orthorhombic B$_4$MoNbTa$_2$ (Amm2)
functional: r2SCAN
tantalum 5d occupation number per atom: 3.9
occupied Ta 5d band center relative to the Fermi level: -3.63 eV
niobium 4d occupation number per atom: 4.2
occupied Nb 4d band center relative to the Fermi level: -3.41 eV
molybdenum 4d occupation number per atom: 5.1
occupied Mo 4d band center relative to the Fermi level: -3.54 eV

triclinic CaC$_2$O$_4$·3H$_2$O (P-1)
functional: r²SCAN+rVV10
mean atomic volume: 10 Å^3/atom
experiment: volume 10.11 Å³/atom (diffraction)